Simulation summary

- CaPtPb2O6 (space group No. 65), ε = +4.5% along [100], all other strain components zero: r²SCAN (remark: without LO-TO splitting) highest Γ-point phonon frequency 573 cm⁻¹
- AgGaSe2 (space group No. 115), uniaxially strained by +1.6% along [110]: PET-OMat-S (machine-learned potential) average lattice thermal conductivity at room temperature 2.020 W/(m K), κL perpendicular to c at room temperature 2.267 W/(m K), κL along the c axis at room temperature 1.526 W/(m K), mean κ_lat of the monoisotopic crystal at room temperature 2.032 W/(m K); vs measured: unstrained AgGaSe2 (I-42d): thermal conductivity 1.1 W/(m K) (single crystal, in the basal plane), thermal conductivity 1 W/(m K) (single crystal, along c); unstrained AgGaSe2 (I-42d): thermal conductivity 1.1 W/(m K) (295 K, earlier value)